Computed values

Compound	Symmetry	Case	Functional	Result	expt.
indium monotelluride	C2/m, monoclinic	biaxial ε∥ = +1.5%, (001) plane	PBE+D3(BJ)	cell length a 12.57 angstrom; lattice parameter b 4.523 angstrom; unit-cell edge length c 4.599 angstrom; calculated density 6.576 g/cc; nearest-neighbor distance averaged over all atoms 2.899 angstrom; distance from tellurium to the closest atom in its first coordination shell 2.914 angstrom	unstrained InTe (I4/mcm): density = 6.29 g/cm³ (298 K)
PtCoO2 delafossite	-	+3% axial strain in the [0001] direction	DFT (PBEsol)	cell length a 2.782 angstrom; unit-cell edge length c 18.26 angstrom; calculated density 11.64 g/cc; nearest-neighbor distance averaged over all atoms 1.931 angstrom; distance from platinum to the closest atom in its first coordination shell 2.036 angstrom; longest center-to-vertex distance in the Pt coordination polyhedron 2.036 angstrom	unstrained PtCoO2 (delafossite, R-3m): a = 2.82, c = 17.8 Å
ordered W0.5Mo0.5Se0.25Te1.75	P3m1, trigonal	biaxial ε∥ = -3%, (0001) plane	rev-vdW-DF2	cell length a 3.399 angstrom; unit-cell edge length c 28.36 angstrom; calculated density 8.963 g/cc; nearest-neighbor distance averaged over all atoms 2.687 angstrom; distance from molybdenum to the closest atom in its first coordination shell 2.709 angstrom; longest center-to-vertex distance in the Mo coordination polyhedron 2.711 angstrom	-
zinc titanium tungsten oxide ZnTiWO6	Cm, monoclinic	-	DFT-LDA	cell length a 9.495 angstrom; lattice parameter b 3.697 angstrom; unit-cell edge length c 6.363 angstrom; calculated density 6.404 g/cc; nearest-neighbor distance averaged over all atoms 1.822 angstrom; lattice parameter β (conventional cell) 114.2 °	-
palladium nickel platinum germanide Pd2NiPtGe4	Pm, monoclinic	-	DFT (PBEsol)	cell length a 5.609 angstrom; lattice parameter b 3.585 angstrom; unit-cell edge length c 6.075 angstrom; calculated density 10.29 g/cc; nearest-neighbor distance averaged over all atoms 2.437 angstrom; lattice parameter β (conventional cell) 90.06 °	-
Ge2SbGaTe5	P3m1, trigonal	biaxial ε∥ = -1.5%, (0001) plane	rev-vdW-DF2	cell length a 4.133 angstrom; unit-cell edge length c 16.99 angstrom; calculated density 6.440 g/cc; nearest-neighbor distance averaged over all atoms 2.910 angstrom; distance from tellurium to the closest atom in its first coordination shell 2.765 angstrom; longest center-to-vertex distance in the Te coordination polyhedron 3.173 angstrom	-
NiAs-type titanium(II) sulfide	-	biaxial ε∥ = +2.25%, (0001) plane	DFT-LDA	cell length a 3.255 angstrom; unit-cell edge length c 6.247 angstrom; calculated density 4.632 g/cc; nearest-neighbor distance averaged over all atoms 2.443 angstrom; distance from titanium to the closest atom in its first coordination shell 2.443 angstrom; longest center-to-vertex distance in the Ti coordination polyhedron 2.443 angstrom	unstrained TiS (NiAs type, P63/mmc): a = 3.3, c = 6.44 Å (low-temperature form); unstrained TiS (hexagonal, P63/mmc): density = 4.46 g/cm³ (theoretical density)
Sb2STe2	R3m, rhombohedral	biaxial ε∥ = -0.5%, (0001) plane	PBE+D3(BJ)	cell length a 4.123 angstrom; unit-cell edge length c 28.84 angstrom; calculated density 6.226 g/cc; nearest-neighbor distance averaged over all atoms 2.895 angstrom; distance from antimony to the closest atom in its first coordination shell 2.725 angstrom; longest center-to-vertex distance in the Sb coordination polyhedron 3.182 angstrom	-
rubidium potassium nickel fluoride RbK2Ni3F9	P63/mmc, hexagonal	-	PBE+U	cell length a 5.844 angstrom; unit-cell edge length c 14.40 angstrom	-
scandium lead tantalum oxide ScPb2TaO6	Amm2, orthorhombic	-	r2SCAN meta-GGA	cell length a 8.122 angstrom; lattice parameter b 5.807 angstrom; unit-cell edge length c 5.887 angstrom; calculated density 8.807 g/cc; nearest-neighbor distance averaged over all atoms 2.044 angstrom	-
intermetallic PtNiAl3	P3m1, trigonal	biaxial ε∥ = -0.5%, (11-20) plane	DFT (PBEsol)	cell length a 4.097 angstrom; unit-cell edge length c 5.015 angstrom; calculated density 7.591 g/cc; nearest-neighbor distance averaged over all atoms 2.460 angstrom; distance from platinum to the closest atom in its first coordination shell 2.488 angstrom; longest center-to-vertex distance in the Pt coordination polyhedron 2.831 angstrom	-
CsPbI2Br	P4/mmm, tetragonal	-	DFT (PBEsol)	cell length a 6.277 angstrom; unit-cell edge length c 5.835 angstrom; calculated density 4.867 g/cc; nearest-neighbor distance averaged over all atoms 3.279 angstrom; distance from lead to the closest atom in its first coordination shell 2.917 angstrom; longest center-to-vertex distance in the Pb coordination polyhedron 3.139 angstrom	-
ordered InP0.25As0.25Sb0.5	R3m, rhombohedral	biaxial ε∥ = -0.5%, (0001) plane	DFT (PBE)	cell length a 4.471 angstrom; unit-cell edge length c 44.29 angstrom; calculated density 5.255 g/cc; nearest-neighbor distance averaged over all atoms 2.690 angstrom; distance from phosphorus to the closest atom in its first coordination shell 2.583 angstrom; longest center-to-vertex distance in the P coordination polyhedron 2.687 angstrom	-
copper(II) tungstate	P-1, triclinic	-	DFT (PBE)	cell length a 4.853 angstrom; lattice parameter b 4.940 angstrom; unit-cell edge length c 6.058 angstrom; calculated density 7.260 g/cc; nearest-neighbor distance averaged over all atoms 1.869 angstrom; distance from oxygen to the closest atom in its first coordination shell 1.794 angstrom	a = 4.709, b = 5.845, c = 4.884 Å (triclinic cuproscheelite, powder x-ray diffraction, on the paper's own axes), density = 7.5 g/cm³ (298 K)
calcium magnesium copper sulfide CaMgCuS3	P-6, hexagonal	+2% axial strain in the [0001] direction	DFT (PBE)	cell length a 6.307 angstrom; unit-cell edge length c 3.712 angstrom; calculated density 2.910 g/cc; nearest-neighbor distance averaged over all atoms 2.404 angstrom; distance from copper to the closest atom in its first coordination shell 2.224 angstrom; longest center-to-vertex distance in the Cu coordination polyhedron 2.224 angstrom	-
L12 Au3Ni	Pm-3m, cubic	-	DFT (PBEsol)	cell length a 3.971 angstrom; calculated density 17.23 g/cc; nearest-neighbor distance averaged over all atoms 2.808 angstrom; distance from gold to the closest atom in its first coordination shell 2.808 angstrom; longest center-to-vertex distance in the Au coordination polyhedron 2.808 angstrom	-
L11 NiCu	-	biaxial ε∥ = -1.2%, (0001) plane	DFT (PBEsol)	cell length a 2.448 angstrom; unit-cell edge length c 12.33 angstrom; calculated density 9.522 g/cc; nearest-neighbor distance averaged over all atoms 2.448 angstrom; distance from nickel to the closest atom in its first coordination shell 2.448 angstrom; longest center-to-vertex distance in the Ni coordination polyhedron 2.493 angstrom	-
InAlO3	P63/mmc	-	DFT (PBE)	cell length a 3.286 angstrom; unit-cell edge length c 12.02 angstrom; calculated density 5.609 g/cc; nearest-neighbor distance averaged over all atoms 1.958 angstrom; distance from aluminum to the closest atom in its first coordination shell 1.897 angstrom; longest center-to-vertex distance in the Al coordination polyhedron 1.900 angstrom	-
Al2NP	R3m, rhombohedral	-	PBE+D3(BJ)	cell length a 3.444 angstrom; unit-cell edge length c 17.35 angstrom; calculated density 2.764 g/cc; nearest-neighbor distance averaged over all atoms 2.024 angstrom; distance from aluminum to the closest atom in its first coordination shell 1.899 angstrom; longest center-to-vertex distance in the Al coordination polyhedron 2.054 angstrom	-
intermetallic CoPd	Pmm2, orthorhombic	spin-restricted	DFT (PBEsol)	cell length a 2.616 angstrom; lattice parameter b 4.242 angstrom; unit-cell edge length c 8.925 angstrom; calculated density 11.09 g/cc; nearest-neighbor distance averaged over all atoms 2.505 angstrom	-
intermetallic PtNiCu2	C2/m, monoclinic	-	DFT (PBE)	cell length a 8.671 angstrom; lattice parameter b 2.675 angstrom; unit-cell edge length c 4.465 angstrom; calculated density 12.46 g/cc; nearest-neighbor distance averaged over all atoms 2.562 angstrom; lattice parameter β (conventional cell) 101.4 °	-
ordered Ga0.6Al0.4N	R3m, rhombohedral	biaxial ε∥ = +0.75%, (0001) plane	r2SCAN meta-GGA	cell length a 3.171 angstrom; unit-cell edge length c 38.45 angstrom; calculated density 4.957 g/cc; nearest-neighbor distance averaged over all atoms 1.921 angstrom; distance from gallium to the closest atom in its first coordination shell 1.944 angstrom; longest center-to-vertex distance in the Ga coordination polyhedron 1.965 angstrom	-
Y2Re4SiGeC2	Amm2	-	r2SCAN meta-GGA	cell length a 7.349 angstrom; lattice parameter b 3.963 angstrom; unit-cell edge length c 10.86 angstrom; calculated density 11.00 g/cc; nearest-neighbor distance averaged over all atoms 2.207 angstrom; distance from carbon to the closest atom in its first coordination shell 1.933 angstrom	-
rubidium manganese lead fluoride RbMnPbF7	Cmcm, orthorhombic	-	PBE+U	cell length a 6.811 angstrom; lattice parameter b 11.32 angstrom; unit-cell edge length c 8.497 angstrom	-